DFT results

Calculations on WRh6Pt2Zn [P4/mmm, tetragonal] with r²SCAN yield a bulk modulus of 262 GPa.
With PBE, we obtain for BaCuVS4 [P4/nbm] a mean atomic volume of 25.4 Å3/atom.
With r2SCAN+D3, we obtain for CuI [P3m1] a mean atomic volume of 26.1 Å3/atom. Measurements on CuI (F-43m) find a volume of 29.08 Å³/atom (diffraction).
Calculations on Cd5Ni2O8 [Immm, orthorhombic] with r²SCAN yield a theoretical minimum direct energy gap of 0.86 eV.
Calculations on Sm2Mo2O7 [I41/a] with r2SCAN+U (remark: 4f levels left out) yield a theoretical minimum direct energy gap of 1.24 eV.
Calculations on LaBiOSe2 [P4/nmm, tetragonal] with G0W0@r2SCAN (with r2SCAN's spin-orbit coupling added) yield a smallest direct bandgap in single-shot GW (G₀W₀) with spin–orbit effects of 0.63 eV and a theoretical difference between the direct and fundamental band gaps (G0W0+SOC) of 0.00 eV.
With r2SCAN+rVV10, we obtain for AgTaO3 [Cmcm, orthorhombic] a density ρ of 8.65 g/cm³, an energy relative to the most stable decomposition products of 69 meV per atom and an atomisation energy per atom of 6.22 eV per atom. Experimentally, AgTaO3 (perovskite type) has a density of 9.244 g/cm³ (X-ray cell volume).
Calculations on Th3Co2Ga4Ge3 [Cmmm, orthorhombic] with r²SCAN (remark: the magnetic order is undecided) yield a largest local moment of 0.21 μ_B, a saturation magnetic polarisation J_s of 0.02 T, an absolute spin polarisation at the Fermi level of 1 % and an energy of the lowest non-ferromagnetic order relative to the ferromagnetic state of 0.5 meV per magnetic atom.
With r²SCAN, we obtain for ScAu2Cd [Fm-3m, cubic] a density ρ of 12.16 g/cm³, an energy relative to the most stable decomposition products of 14 meV per atom, an atomisation energy per atom of 3.63 eV per atom and an electronic density of states at the Fermi level N(E_F) of 0.49 per eV per atom.
With r²SCAN, we obtain for YRhPt2 [P4/mmm] a bulk modulus of 184 GPa.
With r²SCAN, we obtain for KFeSe2 [P21/c, monoclinic] a largest local moment of 3.40 μ_B, a saturation magnetic polarisation J_s of 0.00 T and an energy of the lowest non-ferromagnetic order relative to the ferromagnetic state of -472 meV per magnetic atom. As measured, KFeSe2 (C2/c) has an ordered moment of 3 μB (powder, for Fe, neutron diffraction).
Calculations on Ca3Ir(CN)3 [P63/m, hexagonal] with r²SCAN yield a mean atomic volume of 16.1 Å3/atom.
Calculations on Bi2Se2S [P3m1, trigonal] with r2SCAN+D4 yield a magnetization M of 0.00 Bohr magnetons per atom.
Calculations on NaTl2TaS4 [I-42m, tetragonal] with PBE yield a magnetization M of 0.00 Bohr magnetons per atom.
Calculations on MoSiTe3 [R-3, rhombohedral] with r2SCAN linear response, mean field yield a mean-field Néel temperature T_N from linear-response theory of 431 K.
Calculations on In2CrBr4 [Cmce, orthorhombic] with r2SCAN+rVV10 yield a magnetization M of 0.57 Bohr magnetons per atom.
Calculations on ThUIr2Ge4 [Immm, orthorhombic] with PBE yield a density ρ of 11.99 g/cm³, an energy relative to the most stable decomposition products of 29 meV per atom, an atomisation energy per atom of 5.88 eV per atom and an electronic density of states at the Fermi level N(E_F) of 0.55 per eV per atom.
With r2SCAN+U, we obtain for BeMnSiO4 [Pc, monoclinic] an energy of the lowest non-ferromagnetic order relative to the ferromagnetic state of -8 meV per magnetic atom.
Calculations on PbMn3O4 [I-42m] with r2SCAN+U yield a theoretical band-gap energy of 2.13 eV.
Calculations on Rb2InGaH4 [Pmma, orthorhombic] (gap: HSE06, wavelength: 589, thickness: 500) with an independent-particle absorption spectrum (r2SCAN, shifted to HSE06's gap) yield a theoretical offset of the absorption edge above E_g of 0.48 eV, a n at 589 nm of 2.50 and a birefringence value (Δn) at λ = 589 nm of 1.441.
Calculations on Bi2AcO4Cl [P4/mmm, tetragonal] with r²SCAN yield an optical permittivity ε_opt of 5.20.
With r2SCAN+U, we obtain for La2MnMoO6 [P21/c, monoclinic] (remark: the magnetic order is undecided) a largest local moment of 4.18 μ_B, a saturation magnetic polarisation J_s of 0.26 T and an energy of the lowest non-ferromagnetic order relative to the ferromagnetic state of -21 meV per magnetic atom.
Calculations on CaZrSiO5 [C2/c, monoclinic] with HSE06 yield a theoretical band-gap energy of 6.27 eV.
With HSE06, we obtain for LiSrYF6 [P3, trigonal] a theoretical band-gap energy of 10.02 eV.